DFT results

Calculations on Al$_{3}$In$_{2}$BN$_{6}$ in R3, rhombohedral with PET-OMat-S (machine-learned potential) yield a volume of 12 Å³ per atom.

With HSE06, we obtain for wurtzite GaP in P63mc a calculated smallest direct gap of 2.176 eV and a hole mass (harmonic mean over directions) of 0.285 m_e. Experimentally, GaP (F-43m) has a hole mass of 0.5 m_e (mean value). Experimentally, GaP (P63mc) has a band gap of 2.19 eV (nanostructure, film, 10 K, photoluminescence excitation).

Calculations on C$_{6}$H$_{4}$F$_{4}$Br$_{2}$N$_{2}$ in P$\bar{1}$, triclinic (using the C$_{6}$H$_{4}$F$_{4}$I$_{2}$N$_{2}$ cell parameters) with HSE06+D3 (remark: doubtful) yield a mean electron effective mass of 6.47 electron masses.

Calculations on In$_{2}$AgAuNi$_{2}$ in Amm2, orthorhombic with r²SCAN yield a formation energy of -0.1 eV per atom.

Calculations on ordered Al$_{0.5}$Ga$_{1.5}$O$_{3}$ in R3, rhombohedral (biaxial ε$_{∥}$ = +3%, (0001) plane) with CHGNet 0.3.0 (machine-learned potential) yield a volume of 10 Å³ per atom.

With MS-B86bl, we obtain for NdIrAs in I41md (on the lattice of NdIrP) a net magnetic moment of 1.1 μB per atom.

With LDA, we obtain for C15 Co$_{2}$Zr in Fd$\bar{3}$m, cubic a density of states within about 0.2 eV of the Fermi level of 1.261 states/eV per atom.

Calculations on Mg2Cd3ZnO6 in P2/m (-0.5% uniaxial strain along [010]) with PBEsol yield a volume of 12 Å³ per atom.